First-principles data

1. YAlO3 (space group R-3c): MACE-MPA-0 (machine-learned potential) atomic volume 10.4 Å³ per atom [experimental value: YAlO3 (P63/mmc): volume 12.34 Å³/atom (diffraction)]
2. Ta3W2Cr3N4 (space group P4mm), -1.2% biaxial strain in the (001) plane: PET-OMAD-S (machine-learned potential) atomic volume 10.9 Å³ per atom
3. cubic perovskite cesium cadmium fluoride, +3% biaxial strain parallel to (111): DFT (r2SCAN) atomic volume 18.6 Å³ per atom
4. cubic strontium stannate, external pressure of 10 GPa: DFT (PBEsol) atomic volume 12.7 Å³ per atom [experimental value: SrSnO3 (Pnma) at ambient pressure: volume 13.07 Å³/atom (diffraction)]
5. In7GaAsSb7 (space group R3m, #160), uniaxial strain ε = -1.2% along [0001]: DFT (PBE) atomic volume 34.7 Å³ per atom
6. α-TiNBr (space group Pmmn): MACE-MPA-0+D3(BJ) (machine-learned potential) atomic volume 18.0 Å³ per atom [experimental value: volume 18.26 Å³/atom (diffraction)]
7. ZrTi2Mo3N6 (space group P3m1, #156): DFT (PBE) atomic volume 10.3 Å³ per atom
8. Zn3SSe2 (space group Cmc21), -1.5% biaxial strain in the (100) plane: MACE-MPA-0 (machine-learned potential) atomic volume 22.2 Å³ per atom
9. β-copper(II) selenide, +0.8% biaxial strain parallel to (001): vdW-DF-C09 atomic volume 19.7 Å³ per atom [experimental value: unstrained CuSe (P63/mmc): volume 19.31 Å³/atom (diffraction)]
10. Ga3N2Sb (space group P3m1, #156): DFT (PBEsol) atomic volume 16.1 Å³ per atom
11. hexagonal close-packed aluminum: DFT (r2SCAN) atomic volume 16.0 Å³ per atom [experimental value: Al (Fm-3m): volume 16.41 Å³/atom (diffraction)]
12. V6GeSi (space group Pm-3, #200), uniaxial strain ε = +1.2% along [001]: DFT (PBE) atomic volume 13.3 Å³ per atom
13. CdPb3Te4 (space group Pm-3m, #221), +2.4% biaxial strain parallel to (001): DFT (PBEsol) atomic volume 33.3 Å³ per atom
14. AlB5N5P (space group Cm, #8): GFN1-xTB (tight binding) atomic volume 12.1 Å³ per atom
15. Si2CGe (space group I-42d), +2% biaxial strain in the (001) plane: DFT (LDA) atomic volume 14.8 Å³ per atom
16. TmNiAs (space group F-43m, #216): DFT (PBEsol) atomic volume 17.9 Å³ per atom
17. alpha-tantalum: WC atomic volume 17.8 Å³ per atom [experimental value: volume 18.01 Å³/atom (diffraction)]
18. InBN2 (space group R3m): DFT (LDA) atomic volume 10.2 Å³ per atom
19. HfSiC2 (space group P3m1, #156): PET-MAD-S 1.6 (machine-learned potential) atomic volume 13.1 Å³ per atom
20. Tl2Ga2SbBi3 (space group Pm, #6), -3.6% biaxial strain parallel to (001): DFT (PBEsol) atomic volume 27.7 Å³ per atom
21. Ba2ZnN2 (space group I4/mmm, #139): SevenNet-0 (machine-learned potential) atomic volume 23.2 Å³ per atom [experimental value: volume 22.51 Å³/atom (diffraction)]
22. Mg2SnGeO6 (space group R3, #146), uniaxial strain ε = +1.6% along [1-100]: DFT (PBEsol) atomic volume 10.6 Å³ per atom
23. SrPbTi2O6 (space group I4mm, #107), uniaxial strain ε = -2.25% along [001]: DFT (PBEsol) atomic volume 11.9 Å³ per atom
24. TbCo2Ni3 (space group Cmmm, #65): DFT (PBEsol) atomic volume 12.9 Å³ per atom